DFT results

PBE0@PBE predicts that MgAl4HfN6 (Cm) has a calculated minimum direct energy gap of 5.910 eV.
HSE06@PBE predicts that the lead cadmium selenide PbCdSe$_2$ (P3m1) (at 2 GPa) has a calculated minimum direct energy gap of 2.187 eV.
DFT-LDA predicts that ordered Ge$_{0.4}$Si$_{0.6}$ (R3m) (+3% biaxial strain in the (0001) plane, other dimensions held) (remark: doubtful: the gap is so narrow that the bands may be inverted) has a hole effective mass (harmonic mean over directions) of 0.128 m0.
r2SCAN+D4 gives In$_4$NPAs$_2$ (R3m) (remark: doubtful: it includes the strain energy of another functional's geometry) a formation enthalpy of -0.14 eV/atom.
DFT (PBEsol) predicts that Al$_5$B$_2$N$_7$ (R3m) has a formation enthalpy of -1.20 eV/atom.
PBE+D3(BJ) gives TaMo2ReS8 (Pmm2) a formation enthalpy of -1.01 eV/atom.
DFT (PBEsol) predicts that zinc-blende cadmium(II) sulfide (-1% uniaxial strain along [001]) has a D$_{calc}$ of 4.843 g/cm^3, an average nearest-neighbor distance of 2.525 Å, a distance from cadmium to the closest atom in its first coordination shell of 2.525 Å, a longest Cd–neighbour distance in the first coordination sphere of 2.525 Å and an average transverse strain of 0.429 %. Experimentally, unstrained CdS (cubic, F-43m) has a density of 4.82 g/cm³.
PET-OMat-S (machine-learned potential) gives In$_4$Ga$_4$SSe$_7$ (P3m1) (remark: doubtful: it includes the strain energy of another functional's geometry) a formation enthalpy of -0.51 eV/atom.
DFT-LDA gives magnesium germanium nitride (P3m1) a calculated VBM–CBM gap of 0.23 eV. Experiment gives MgGeN2 (Pna21) a band gap of 4.28 eV (film, optical transmittance).
rev-vdW-DF2 gives Hf$_2$TiSe$_4$Te$_2$ (P3m1) (+2.4% biaxial strain in the (0001) plane, other dimensions held) (remark: doubtful) an electronic DOS in a window of about ±0.2 eV centered on the Fermi energy of 0.169 states/eV per atom.
PBEsol+D3(BJ) gives B3AlN3As (P3m1) a calculated VBM–CBM gap of 0.00 eV.
PET-OMat-S (machine-learned potential) predicts that La$_4$TiCAs$_4$ (P$\bar{6}$m2) has a mean atomic volume of 32.4 Å3/atom.
SevenNet-0 (machine-learned potential) predicts that the V-Mn-Sn compound VMn$_2$Sn (Fm$\bar{3}$m) has a formation enthalpy of -0.03 eV/atom.
optB88-vdW predicts that Nb3Sb (Pm-3n) has an electronic DOS in a window of about ±0.2 eV centered on the Fermi energy of 0.643 states/eV per atom.
DFT (PBE) gives beta-trisilicon tetranitride (P6$_3$/m) (-1.5% biaxial strain in the (0001) plane) a strain energy of 8.173 meV/atom and an average in-plane stress (tensile positive) of -8.316 GPa.
DFT (PBEsol) predicts that PbMgSSe (R3m) has a D$_{calc}$ of 4.867 g/cm^3, an average nearest-neighbor distance of 2.599 Å, a lattice parameter along the a axis of 4.095 Å, a lattice constant c of 24.14 Å and an average distance from the Mg site to its 4 nearest neighbors of 2.503 Å.